{"compound": "YScRh4Ga2", "space_group": "P4/mmm", "method": "r2SCAN meta-GGA", "stiffness coefficient c11 [GPa]": 257, "stiffness coefficient c12 [GPa]": 119, "stiffness coefficient c13 [GPa]": 122, "stiffness coefficient c33 [GPa]": 248, "stiffness coefficient c44 [GPa]": 69.3, "stiffness coefficient c66 [GPa]": 78.7}
{"compound": "Sr2Ir2CuSi3", "space_group": "Amm2, orthorhombic", "method": "r2SCAN meta-GGA", "density of states at the Fermi level [per eV per atom]": 0.42}
{"compound": "K3La(BO3)2", "space_group": "Pnnm, orthorhombic", "method": "r2SCAN meta-GGA", "computed bandgap energy [eV]": 3.62}
{"compound": "NaCr(CO3)2", "space_group": "R-3", "method": "r²SCAN+SOC", "Cr orbital moment for magnetization along the c axis [μB]": -0.026, "Cr orbital magnetic moment (spin quantization axis along a) [μB]": -0.026}
{"compound": "CuO", "space_group": "I4/m", "method": "r2SCAN meta-GGA", "shear modulus [GPa]": 45.1, "modulus of elasticity [GPa]": 117, "Poisson's ratio ν": 0.30, "crystal density [g/cc]": 5.85, "bulk modulus (K) [GPa]": 86.5, "universal elastic anisotropy (AU)": 2.1, "measured": "CuO (C2/c): shear modulus 47 GPa (polycrystal, measured elastic data extrapolated to full density), Young's modulus 125 GPa (polycrystal, measured elastic data extrapolated to full density), Poisson's ratio 0.31 (polycrystal, measured elastic data extrapolated to full density), density 6.35 g/cm³ (298 K)"}
{"compound": "NbGeSb", "space_group": "P4/nmm, tetragonal", "method": "r2SCAN meta-GGA", "color coordinate L*": 76, "CIE 1976 a* coordinate": -1, "CIE b*": -3, "C*": 3}
{"compound": "YTiNbO6", "space_group": "P2_1/c, monoclinic", "method": "r2SCAN meta-GGA", "stiffness coefficient c11 [GPa]": 305, "stiffness coefficient c12 [GPa]": 146, "stiffness coefficient c13 [GPa]": 92.0, "stiffness coefficient c22 [GPa]": 312, "stiffness coefficient c23 [GPa]": 114, "stiffness coefficient c33 [GPa]": 211}
{"compound": "V3Se4", "space_group": "C2/m, monoclinic", "method": "r2SCAN meta-GGA", "color coordinate L*": 65, "CIE 1976 a* coordinate": 1, "CIE b*": -1, "C*": 1}
{"compound": "rhenium ditelluride", "space_group": "P-1, triclinic", "method": "r²SCAN+rVV10", "number of electrons in occupied 5d states per Re atom": 6.1, "normalized first moment of the occupied Re 5d projected density of states about the VBM [eV]": -2.89, "number of electrons in occupied 5s states per Te atom": 1.8, "normalized first moment of the occupied Te 5s projected density of states about the VBM [eV]": -11.72, "number of electrons in occupied 5p states per Te atom": 4.1, "normalized first moment of the occupied Te 5p projected density of states about the VBM [eV]": -3.58}
{"compound": "K2BaCeSe4", "space_group": "P2/m, monoclinic", "method": "r²SCAN+rVV10", "effective mass of electrons [m_e]": 21.00}
{"compound": "VCl2·2H2O", "space_group": "C2/m", "method": "r²SCAN+U+rVV10", "E above hull [meV per atom]": 0.0, "crystal density [g/cc]": 2.39}
{"compound": "Co6AgP4", "space_group": "P-6m2", "method": "r2SCAN meta-GGA", "incompressibility [GPa]": 220}
{"compound": "LaCu4As3", "space_group": "P4/mmm, tetragonal", "method": "r2SCAN meta-GGA", "incompressibility [GPa]": 97}
{"compound": "natrochalcite (NaCu2H3S2O10)", "method": "r²SCAN shifted to the HSE06 gap", "long-wavelength index of refraction": 1.67, "electronic part of the relative permittivity (εel)": 2.79, "index of refraction n for 589 nm light": 1.69, "optical birefringence (λ → ∞)": 0.114, "birefringence (λ = 589 nm)": 0.129, "reciprocal dispersive power": 43, "measured": "refractive index 1.655 (natrochalcite, at 589 nm)"}
{"compound": "Sr4CaYCu4Ga2O14", "space_group": "C2, monoclinic", "method": "r2SCAN meta-GGA", "E_form [eV/atom]": -2.26}
{"compound": "C6H24Br2N4O2", "space_group": "P2_1/c, monoclinic", "method": "r²SCAN+rVV10 shifted to the HSE06 gap", "threshold energy for direct absorption of 1 per micrometer [eV]": 6.30, "computed blueshift of the absorption onset from the bandgap [eV]": 0.27, "threshold energy for direct absorption of 10 per micrometer [eV]": 6.82, "linear absorption coefficient (direct transitions, 589 nm) [per μm]": 0.00, "ideal solar cell efficiency for a 0.5 μm thick absorber with direct absorption only [%]": 0.0}
{"compound": "Ba2NiAuN", "space_group": "P4/mmm, tetragonal", "method": "r2SCAN meta-GGA", "number of electrons in occupied 5p states per Ba atom": 6.0, "occupied Ba 5p band center relative to the Fermi level [eV]": -13.99, "number of electrons in occupied 3d states per Ni atom": 8.7, "occupied Ni 3d band center relative to the Fermi level [eV]": -2.25, "number of electrons in occupied 5d states per Au atom": 9.8, "occupied Au 5d band center relative to the Fermi level [eV]": -4.84}
{"compound": "BaCaZnF6", "space_group": "Imma", "method": "r2SCAN meta-GGA", "E_form [eV/atom]": -3.63}
{"compound": "Sc4SnSbN2", "space_group": "P-6m2, hexagonal", "method": "r2SCAN meta-GGA", "electric field gradient (EFG) Vzz at tin nuclei [×10²¹ V/m²]": -33.6, "(Vxx − Vyy)/Vzz at the Sn site": 0.00, "electric field gradient (EFG) Vzz at antimony nuclei [×10²¹ V/m²]": -28.8, "(Vxx − Vyy)/Vzz at the Sb site": 0.00, "absolute value of eQV_zz/h at the antimony nucleus [MHz]": 378, "highest nuclear quadrupole resonance frequency of antimony [MHz]": 114}
{"compound": "C8H12CaN2O8", "space_group": "P2_1/c, monoclinic", "method": "r²SCAN+rVV10 shifted to the HSE06 gap", "n(589 nm) at 25° from the a axis": 1.60, "n (E ∥ b, λ = 589 nm)": 1.66, "refractive index at 589 nm at 51° to the c axis": 1.71}
{"compound": "TiPd12Al3", "space_group": "P4/mmm, tetragonal", "method": "r2SCAN meta-GGA", "volume-normalised absorption cross-section of a small spherical particle in water over 400–700 nm [μm²/μm³]": 12, "volume-normalised absorption cross-section of a small spherical particle in water over 700–1350 nm [μm²/μm³]": 3.7}
{"compound": "Sr4Pd4O11", "space_group": "Pm, monoclinic", "method": "r2SCAN meta-GGA", "volume per atom [A^3/atom]": 13.0}
{"compound": "Y3NCl6", "space_group": "P-1, triclinic", "method": "r2SCAN meta-GGA", "number of electrons in occupied 4d states per Y atom": 1.4, "normalized first moment of the occupied Y 4d projected density of states about the VBM [eV]": -2.39, "number of electrons in occupied 2p states per N atom": 4.1, "normalized first moment of the occupied N 2p projected density of states about the VBM [eV]": -0.57, "number of electrons in occupied 3p states per Cl atom": 5.4, "normalized first moment of the occupied Cl 3p projected density of states about the VBM [eV]": -2.46}
{"compound": "Y2Fe2Sn2C", "space_group": "C2/m, monoclinic", "method": "r2SCAN meta-GGA", "stiffness coefficient c11 [GPa]": 173, "stiffness coefficient c12 [GPa]": 58.1, "stiffness coefficient c13 [GPa]": 46.2, "stiffness coefficient c22 [GPa]": 113, "stiffness coefficient c23 [GPa]": 89.7, "stiffness coefficient c33 [GPa]": 145}
{"compound": "Zr2ZnAl", "space_group": "Cmmm, orthorhombic", "method": "r2SCAN meta-GGA", "ρλ figure of merit along the worst transport axis [×10⁻¹⁶ Ω m²]": 24.7}
{"compound": "Mg3Zn2Al", "space_group": "Fd-3m, cubic", "method": "r2SCAN meta-GGA", "stiffness coefficient c11 [GPa]": 111, "stiffness coefficient c12 [GPa]": 35.1, "stiffness coefficient c44 [GPa]": 33.8}
{"compound": "BaNbAs", "space_group": "P4/nmm", "method": "r²SCAN+rVV10", "volume per atom [A^3/atom]": 30.1}
{"compound": "HfTiCo2Ir2Zn2", "space_group": "P-4m2, tetragonal", "method": "r2SCAN meta-GGA", "remark": "metallic, and in good metals electrons carry most of the heat", "ratio of bulk modulus to shear modulus": 2.67, "longitudinal wave velocity [km/s]": 4.67, "shear-wave speed cs [km/s]": 2.33, "vm [km/s]": 2.62, "θD [K]": 323, "minimum lattice thermal conductivity [W m-1 K-1]": 0.89}
{"compound": "LiCrAs2O7", "space_group": "C2, monoclinic", "method": "r²SCAN+U shifted to the HSE06 gap", "long-wavelength index of refraction": 1.82, "electronic part of the relative permittivity (εel)": 3.31, "index of refraction n for 589 nm light": 1.85, "optical birefringence (λ → ∞)": 0.052, "birefringence (λ = 589 nm)": 0.053, "reciprocal dispersive power": 43}
{"compound": "ordered SnAs0.2P0.8", "space_group": "Immm, orthorhombic", "method": "r2SCAN meta-GGA", "average QTAIM charge of Sn [e]": 0.89, "average QTAIM charge of As [e]": -0.75, "average QTAIM charge of P [e]": -0.92}
{"compound": "Ni5AlP2", "space_group": "Immm, orthorhombic", "method": "r2SCAN meta-GGA", "average QTAIM charge of Ni [e]": -0.22, "average QTAIM charge of Al [e]": 1.70, "average QTAIM charge of P [e]": -0.29}
{"compound": "SrYNi2Si4", "space_group": "Amm2, orthorhombic", "method": "r2SCAN meta-GGA", "imaginary part of the interband dielectric function at 0.5 eV": 47, "imaginary part of the interband dielectric function at 0.75 eV": 31, "imaginary part of the interband dielectric function at 1 eV": 19, "imaginary part of the interband dielectric function at 1.25 eV": 13, "imaginary part of the interband dielectric function at 1.5 eV": 11, "imaginary part of the interband dielectric function at 2 eV": 13}